Computed values

K3PtO2 in P42/mnm | PBE | volume: 23.4 Å³/atom
monoclinic Bi₂Sb₂S₃Te₃ in Cm | PET-OMat-S+D3(BJ) (machine-learned potential) | volume: 28.7 Å³/atom
monoclinic ordered Hf₀.₅Zr₀.₅Cl₄ in P2 | LDA | volume: 23.4 Å³/atom
w-aluminum nitride | r2SCAN | volume: 10.4 Å³/atom; vs experiment: volume = 10.43 Å³/atom (diffraction)
trigonal ordered InP₀.₅Sb₀.₅ in P3m1 | PET-OMAD-S (machine-learned potential) | volume: 29.7 Å³/atom
orthorhombic LaScAl₂O₆ in Imm2 | PBEsol | volume: 10.2 Å³/atom
α-quartz GeO2 in P3221 | PET-OMAD-S (machine-learned potential) | volume: 13.6 Å³/atom; vs experiment: volume = 13.54 Å³/atom (298 K, diffraction)
zincblende Sn₀.₅Ge₀.₅ | PW91 | volume: 30.1 Å³/atom
rhombohedral ordered InP₀.₆As₀.₄ in R3m | PBEsol | volume: 26.5 Å³/atom
orthorhombic K₂Au₃ in Immm | r2SCAN | volume: 27.1 Å³/atom; vs experiment: volume = 27.04 Å³/atom (diffraction)
tetragonal ordered Hf₀.₅Ti₀.₅C in P4/mmm | PBEsol | volume: 11.2 Å³/atom
triclinic Ta₃Nb₃P₂N₄ in P1 | LDA | volume: 12.2 Å³/atom
Hg2ZnTe3 in Imm2 | r2SCAN | volume: 33.0 Å³/atom
orthorhombic PdNiGeSi in Pmn2₁ | r2SCAN | volume: 14.1 Å³/atom
monoclinic Al₂B₃P₅ in Cm | PBEsol | volume: 14.7 Å³/atom
monoclinic InGaAl₂N₄ in Pm | PBE | volume: 12.2 Å³/atom
Pb2SSe in P4/nmm | PET-OMat-S (machine-learned potential) | volume: 28.6 Å³/atom
monoclinic TaMoSe₄ in Cm | PBE+D3(BJ) | volume: 20.2 Å³/atom
monoclinic gallium(III) sulfide | MACE-MPA-0 (machine-learned potential) | volume: 23.0 Å³/atom; vs experiment: volume = 21.34 Å³/atom (294 K, diffraction)
MnP-type nickel monosilicide | PBEsol | volume: 11.8 Å³/atom; vs experiment: volume = 12.09 Å³/atom (diffraction)
monoclinic NiAu₃ in C2/m | LDA | volume: 15.1 Å³/atom
rocksalt vanadium carbide in Fm3̄m | PBEsol | volume: 8.8 Å³/atom; vs experiment: volume = 9.14 Å³/atom (diffraction)
TaB2 in Cmmm | PBE | volume: 9.2 Å³/atom; vs experiment: TaB2 (P6/mmm): volume = 8.93 Å³/atom (diffraction)
In5GaAs6 in Cm | r2SCAN | volume: 27.5 Å³/atom
monoclinic PbSb₂O₃S₃ in Cm | MACE-MPA-0 (machine-learned potential) | volume: 20.1 Å³/atom
β-lithium orthovanadate | PBEsol | volume: 10.5 Å³/atom; vs experiment: volume = 10.65 Å³/atom (diffraction)
1T-TiSe2 in P-3m1 | LDA | volume: 20.1 Å³/atom; vs experiment: volume = 21.60 Å³/atom (diffraction)
Nb2Cr2CN in P4mm | PET-OMat-S (machine-learned potential) | volume: 11.6 Å³/atom
Zn2SiGeAs4 in I-4 | r2SCAN | volume: 22.0 Å³/atom
trigonal Ga₂NP in P3m1 | PET-MAD-S 1.6 (machine-learned potential) | volume: 15.6 Å³/atom
LiNbO3-type lithium osmate in R3c | SevenNet-0 (machine-learned potential) | volume: 10.0 Å³/atom
cubic ordered Mg₀.₂₅Cd₀.₇₅ in Pm3̄m | SevenNet-0 (machine-learned potential) | volume: 22.1 Å³/atom; vs experiment: Mg0.25Cd0.75 (P63/mmc): volume = 21.22 Å³/atom (diffraction)